DFT results

Within DFT-LDA, Ti2FeIr in No. 123 is found to have a theoretical bandgap energy of 0.0 eV.
ordered Mg3In0.5Al0.5 in No. 123 was studied in DFT (PBEsol), where its theoretical bandgap energy equals 0.0 eV.
CoNiInSb in Pmma (+3% biaxial strain in the (100) plane, other dimensions held) was studied in r2SCAN meta-GGA, where its density of states within about 0.2 eV of the Fermi energy equals 0.571 states/eV per atom, its DOS spin polarization near E_F equals -19.61 % and its largest atomic spin magnetic moment equals 1.334 Bohr magnetons.
Within r2SCAN meta-GGA, Mn5Ga3 in No. 140 is found to have a formation energy from the elements of -0.2 eV per atom.
Within DFT (PBEsol), TaWAl10 in No. 149 is found to have a minimum optical phonon frequency ω_min at the Γ point (imaginary modes negative) of 112.0 cm⁻¹.
La2Ni4CuSi3 in No. 115 was studied in WC, where its density of states within about 0.2 eV of the Fermi energy equals 0.713 states/eV per atom.
chalcopyrite MgSnSb2 was studied in DFT (PBEsol) (remark: without LO-TO splitting), where its maximum zone-center phonon frequency (no LO-TO splitting) equals 252 cm⁻¹.
ordered Mg0.75Hg0.25S0.75Se0.25 in No. 38 was studied in PBEsol+U, where its volume equals 24 Å^3/atom.
Within PBEsol+D3, SrMgLa2O5 in No. 71 is found to have a directional harmonic mean hole mass ⟨1/m_h*⟩⁻¹ of 1.477 mₑ.
PbSe in No. 160 was studied in DFT (PBEsol), where its volume equals 34 Å^3/atom. Experimentally, PbSe (Fm-3m) has a volume of 28.71 Å³/atom (diffraction).
MgZnV2O6 in Amm2 (spins parallel) was studied in r²SCAN0, where its net magnetization equals 0.2 Bohr magnetons per atom.
C3H5N9 in P-1 was studied in rVV10, where its conduction-band effective mass equals 2.43 mₑ.
Within r2SCAN meta-GGA, ZnPb3S3Se in R3m is found to have a theoretical bandgap energy of 0.4 eV.
Cr3Rh13 in No. 38 was studied in DFT (PBEsol), where its net magnetization equals 0.2 Bohr magnetons per atom.
Within PET-OMat-S (machine-learned potential), Mo5Ru3Ni2 in No. 8 is found to have a formation energy from the elements of 0.1 eV per atom.
Within r2SCAN meta-GGA, Ba5Hf4O13 in No. 139 ([001] axis strained by +2%, remaining dimensions unchanged) is found to have a conduction-band effective mass of 0.82 mₑ.
WAlF6 in No. 225 was studied in r2SCAN meta-GGA, where its theoretical bandgap energy equals 0.0 eV.
Hf6CoSe2 in No. 189 was studied in r2SCAN meta-GGA, where its formation energy from the elements equals -0.6 eV per atom.
Within HSEsol, Lu2S3 in No. 62 (uniaxially strained by -1% along [001]) is found to have a theoretical bandgap energy of 1.4 eV. Measurements on unstrained Lu2S3 (R-3c) find a band gap of 3.2 eV.
MgHg5SeTe5 in No. 156 (uniaxially strained by -2.25% along [1-100]) was studied in PET-OMAD-S+D3(BJ) (machine-learned potential), where its energy difference ΔE with respect to the unstrained lattice equals 1.446 meV atom⁻¹ and its uniaxial tensile stress (negative in compression) equals -0.649 GPa.
MoIr3Si5 in P3m1 was studied in PET-OMat-S (machine-learned potential), where its formation energy from the elements equals -0.4 eV per atom.
Within DFT (PBEsol), Mn2IrO4 in No. 65 is found to have a volume of 11 Å^3/atom.
TiGa7 in Fm-3m (+1% biaxial strain in the (001) plane, other dimensions held) was studied in PBEsol+SOC, where its theoretical bandgap energy equals 0.0 eV.
In7P4As3 in No. 160 (43% unlike-species pairs, R3m ordering) was studied in HSE06 hybrid DFT, where its ρ equals 5.098 g cm⁻³, its mean distance to the closest neighbouring atom equals 2.574 Å, its unit-cell edge length a equals 4.232 Å and its c equals 72.60 Å.
wurtzite LiBr (P = 4.5 GPa) was studied in DFT-LDA (remark: without LO-TO splitting), where its maximum zone-center phonon frequency (no LO-TO splitting) equals 422 cm⁻¹. Experiment gives LiBr (Fm-3m) a highest zone-centre phonon of 171 cm⁻¹ (film, 295 K, far-infrared transmission minimum).
Within PET-MAD-S 1.6+D3(BJ) (machine-learned potential), Li4HF3 in Pm-3m (remark: without LO-TO splitting) is found to have a maximum zone-center phonon frequency (no LO-TO splitting) of 997 cm⁻¹.
Within r2SCAN meta-GGA, CuPt2NiAl4 in Cmmm is found to have a density of states within about 0.2 eV of the Fermi energy of 0.283 states/eV per atom.
GeSe2 in P63/mmc was studied in r²SCAN+rVV10, where its density of states within about 0.2 eV of the Fermi energy equals 0.441 states/eV per atom and its structural energy difference relative to the P41212 form equals 325.0 meV atom⁻¹.
Within TASK, SnS in No. 11 is found to have a directional harmonic mean hole mass ⟨1/m_h*⟩⁻¹ of 0.204 mₑ. In the lab, SnS (orthorhombic, Pnma) shows a hole mass of 0.95 m_e (density-of-states).
Within r2SCAN meta-GGA, HfO2 in P42/mnm (on the lattice of TaO2) is found to have a theoretical smallest direct gap of 3.749 eV. In experiments on unstrained HfO2 (phase not stated), the smallest direct gap is 5.9 eV.
Ti4N5 in No. 87 was studied in r2SCAN meta-GGA (remark: doubtful: two programs disagree under PBEsol), where its extinction coefficient at 589 nm equals 1.674.
Within M11, C7H9N in No. 43 is found to have a theoretical smallest direct gap of 10.22 eV.